DFT results

In the lab, unstrained As1 Ga1 (F-43m) shows a highest zone-centre phonon of 269 cm⁻¹ (far-infrared ellipsometry). With GFN1-xTB (tight binding), we obtain for As1 Ga1 (+0.75% biaxial strain in the (110) plane) (remark: without LO-TO splitting) a highest phonon wavenumber at q = 0 (without LO–TO splitting) of 211 cm-1.
As measured, O4 Si1 Zr1 (phase not stated) at ambient pressure has a band gap of 6.5 eV (approximate). With PBE0@PBE, we obtain for tetragonal O4 Si1 Zr1 in P-421m (at 2.5 GPa) a theoretical electronic band gap of 5.51 eV.
With r2SCAN, we obtain for orthorhombic Ga1 In2 Se1 Te2 in Immm (-3% uniaxial strain along [010]) a V/N of 26.6 Å³/atom.
Calculations on monoclinic In1 N2 Y1 in Pm with PET-OMat-S (machine-learned potential) yield a lowest q = 0 optical phonon frequency ν_opt (minus sign if imaginary) of 92.17 cm-1.
With PET-OMAD-S (machine-learned potential), we obtain for rhombohedral Pb1 S4 Zn3 in R3m (remark: without LO-TO splitting) a highest phonon wavenumber at q = 0 (without LO–TO splitting) of 337 cm-1.
Experimentally, CdS (P63mc) has a volume of 25.12 Å³/atom (diffraction). With PBE, we obtain for wurtzite CdS in P63mc a V/N of 26.0 Å³/atom.
Calculations on cubic Co1 Ti1 in Pm-3m with RPBE yield a density of states within about 0.2 eV of the Fermi energy of 0.826 states/eV per atom, a mean Fermi velocity ⟨vF⟩ of 3.561 10⁵ m/s, a spin polarisation near the Fermi level of 56.03 % and a largest atomic spin magnetic moment of 1.023 μ_B.
With SevenNet-l3i5 (machine-learned potential), we obtain for Ca6SnGeO2 in P4/mmm a G_Hill of 33.76 GPa, a VRH Young's modulus of 85.10 GPa, an elastic constant C11 of 106.3 GPa, an elastic constant C12 of 31.69 GPa, an elastic constant C13 of 39.04 GPa and an elastic constant C33 of 100.3 GPa.